Calculated properties

Experimentally, Ba2NiMoO6 (Fm-3m) has a Néel temperature of 64.3 K (for Ni, of the Ni moments, by neutron diffraction, on a powder). r²SCAN+U fit to orders, Monte Carlo predicts that double perovskite Ba<sub>2</sub>NiMoO<sub>6</sub> in Fm-3m (transition: Néel) has a Néel temperature from energy mapping of 37 K.

r²SCAN+U fit to orders, Monte Carlo gives yttrium molybdenum oxide (YMoO<sub>3</sub>) in Pnma (transition: Néel) a Néel temperature from energy mapping of 162 K.